Simulation summary

Task: estimate the DFT (PBEsol) result for Hf4MoN2 [I4/mmm].
Answer: G 99 GPa and Young modulus 256 GPa

Task: estimate the r2SCAN+U result for TiV2O7 [P1].
Answer: G 55 GPa and Young modulus 147 GPa

Q: What does DFT (r2SCAN) give for beta-uranium disilicide?
A: The G is 65 GPa and the Young modulus is 162 GPa.

Q: What does r2SCAN+rVV10 give for Sb4As2Te3 [P-3m1]?
A: The G is 26 GPa and the Young modulus is 65 GPa.

Q: What does DFT (PBEsol) give for Ag3Hg2In [P2/c]?
A: The G is 23 GPa and the Young modulus is 65 GPa.

Experimentally, Fe2O3 (R-3c) has a Young's modulus of 228 GPa (298 K). Experimentally, Fe2O3 (hematite, R-3c) has a shear modulus of 91 GPa (298 K, isotropic average).
Q: What does r2SCAN+U give for ferric oxide [C2/m]?
A: The G is 61 GPa and the Young modulus is 162 GPa.

Task: estimate the DFT (r2SCAN) result for ScPtAs [F-43m].
Answer: G 51 GPa and Young modulus 134 GPa

Task: estimate the DFT (r2SCAN) result for SnRe2O6 [P-31m].
Answer: G 129 GPa and Young modulus 330 GPa